Task: estimate the HSEsol result for vanadium(IV) oxide(R) (+1.5% equibiaxial strain in (110)).
Answer: magnetization M 0.33 μB per atom

Q: What does LAK give for K2PdCl4 (P4/mmm)?
A: The calculated energy band gap is 1.55 eV.
Experimentally, it has an optical gap of 1.83 eV (single crystal, 8 K, optical absorption).

Task: estimate the HSE result for Hf₅Ga₂C₃ (R3̄m).
Answer: mean density of states in a window of roughly ±0.2 eV centred on EF 0.211 states/eV per atom

Q: What does BEEF-vdW give for Mg3HgSe4 (R-3m) (remark: doubtful: the gap is so narrow that the bands may be inverted)?
A: The me* is 0.28 m_e.

Task: estimate the GGA-PBEsol result for CsRbLa₂O₄ (P6̄m2).
Answer: E_form -2.68 eV/atom

Task: estimate the OFR2 result for TiMo₃ (P4/mmm).
Answer: mean density of states in a window of roughly ±0.2 eV centred on EF 0.789 states/eV per atom, mean Fermi velocity ⟨vF⟩ 5.505 10⁵ m/s and E − E(Immm) 38.44 meV per atom

Task: estimate the r2SCAN+D4 result for MgLa4Cu (P4/mmm) (remark: doubtful).
Answer: mean density of states in a window of roughly ±0.2 eV centred on EF 1.160 states/eV per atom

Task: estimate the GGA-PBEsol result for Y2Co2RhPb (C2/m).
Answer: magnetization M 0.14 μB per atom

Q: What does GGA-PBEsol give for FePb₂ (P4₂/mnm) (remark: not the ground state)?
A: The volume per atom is 23.6 Å^3/atom.

Q: What does r²SCAN give for Cu₂ZnI₄ (I4̄2m) ([100] axis strained uniaxially by -1%)?
A: The lowest zone-center optical phonon frequency (negative if imaginary) is 50.36 1/cm, the mean electronic dielectric constant ε∞ is 5.024 and the polarization-averaged long-wavelength refractive index is 2.241.

Task: estimate the HSE result for La₂Au₃Si (Pmm2).
Answer: mean density of states in a window of roughly ±0.2 eV centred on EF 0.447 states/eV per atom

Q: What does PET-OMat-S (machine-learned potential) give for LaO₂ (Immm)?
A: The volume per atom is 16.7 Å^3/atom.

Task: estimate the HSE result for β-elemental tin (I4₁/amd) ([110] axis strained uniaxially by -1.5%).
Answer: calculated energy band gap 0.00 eV
When unstrained Sn (I41/amd) is measured, the band gap is 0 eV (a metal, no gap).

Q: What does r²SCAN give for RbK2NaBr4 (P2/m) (+3% biaxial strain in the (001) plane, other dimensions held)?
A: The mean distance to the closest neighbouring atom is 3.281 angstrom, the d_min(Br–first shell) is 3.206 angstrom and the longest Br bond length in the first coordination shell is 3.477 angstrom.

Q: What does DFT-LDA give for ScGaAl₂N₄ (P3m1)?
A: The lowest zone-center optical phonon frequency (negative if imaginary) is 113.4 1/cm.

Q: What does GGA-PBEsol give for Li₂Ca₂SbBi (P6̄m2)?
A: The volume per atom is 24.6 Å^3/atom.

Task: estimate the SOGGA result for BaSF (C2/m).
Answer: E_form -2.68 eV/atom

Q: What does r²SCAN give for Hg₂Zn₅STe₆ (R3m)?
A: The lowest zone-center optical phonon frequency (negative if imaginary) is 14.98 1/cm.

Q: What does B3PW91 give for In2PAs (I-42d)?
A: The calculated smallest direct gap is 1.097 eV.

Task: estimate the HSE result for NbWMo₃ (Cmcm).
Answer: bulk modulus K 277 GPa

Q: What does GGA-PBEsol give for Mg3Zn2Se5 (I-4m2)?
A: The me* is 0.15 m_e.

Q: What does GAM give for BaSr5SSe3Te2 (Cm)?
A: The volume per atom is 35.1 Å^3/atom.

Q: What does r²SCAN give for CoPdNi₂ (R3m) (+1.2% equibiaxial strain in (0001))?
A: The strain along the (0001) plane normal is -0.895 %.

Q: What does TM give for B3Al2As4Sb (R3m)?
A: The E_form is 0.08 eV/atom.

Task: estimate the GGA-PBEsol result for Ni3Ga (Pm-3m).
Answer: magnetization M 0.19 μB per atom
Experimentally, Ni3Ga (Pm-3m) has a saturation moment per atom of 0.122 μB (doped with 1 at.% Fe; printed per Fe atom, magnetization).

Q: What does r²SCAN give for CuAgCl2 (P-4m2)?
A: The me* is 0.26 m_e.

Q: What does LDA (VWN) give for Ca4TeSIBr (P2/m) (remark: doubtful: it includes the strain energy of another functional's geometry)?
A: The enthalpy of mixing ΔH_mix from the P2/m end members Ca₄TeSI₂ and Ca₄TeSBr₂ is 24.32 meV per atom.

Task: estimate the HSE result for In5GaN2Bi4 (C2).
Answer: calculated energy band gap 0.00 eV

Task: estimate the vdW-DF result for sulvanite-type copper niobium sulfide.
Answer: E_form -0.79 eV/atom

Task: estimate the HSE result for Ta₂TiSiC₄ (P3m1).
Answer: mean density of states in a window of roughly ±0.2 eV centred on EF 0.340 states/eV per atom, VRH shear modulus G 84.72 GPa, E_VRH 223.5 GPa, elastic stiffness c11 337.6 GPa, elastic stiffness c12 129.6 GPa and elastic stiffness c13 140.2 GPa

Task: estimate the DFT-LDA result for Mg₂HgI₄ (R3̄m).
Answer: hole effective mass mh* harmonically averaged over directions 1.585 m_e

Q: What does GGA-PBEsol give for InVSe₂ (P6̄m2) (shear strain of +2.25% between the [0001] and [11̄00] directions)?
A: The calculated energy band gap is 0.00 eV.